DFT results

Formula & Space group & Case & Theory & Cell volume per atom [Å3/atom] & lab value \\
\hline
chalcopyrite GaAgTe2 & - & - & r2SCAN & 30.6 & volume 29.51 Å³/atom (diffraction) \\
LaTiNO2 & Pmma & - & PBE & 12.5 & - \\
W5Ge3 (tungsten germanide) & P63/mcm & - & PBE & 15.6 & - \\
Ti2Sr2O3Se3 & Cmmm & at a pressure of 3 GPa & PET-MAD-S 1.6 (machine-learned potential) & 17.8 & - \\
MoWGe2 (molybdenum tungsten germanide) & P21 & - & PBEsol & 15.2 & - \\
Pb2ZnN2 & I4/mmm & - & MACE-MPA-0 (machine-learned potential) & 18.9 & - \\
intermetallic ScMo2Cr & P2/m & (100) in-plane biaxial strain of +2% & PBEsol & 15.5 & - \\
Al5CuRu2IrCo & Pm & - & PBEsol & 12.8 & - \\
AlBa2SbO6 & P4/mmm & - & SevenNet-l3i5 (machine-learned potential) & 13.3 & - \\
Ir2Si & P63/mmc & - & PBEsol & 13.5 & - \\
WTiO4 (tungsten titanium oxide) & Pnc2 & - & PBEsol & 10.7 & - \\
ZrCo6Ge6 & P6/mmm & - & PBE & 13.3 & volume 13.32 Å³/atom (diffraction) \\
HfSnSe4 (hafnium tin selenide) & Imma & - & PBE & 27.5 & - \\
Ba2TiZrO6 (barium titanium zirconium oxide) & P4/mmm & at a pressure of 12 GPa & rigid-ion Morse (force field) & 13.0 & - \\
Pd6GeSi2 & P-62m & (0001) in-plane biaxial strain of +1% & r2SCAN & 14.5 & - \\
wurtzite InN & - & - & GFN1-xTB (tight binding) & 17.4 & volume 15.39 Å³/atom (diffraction) \\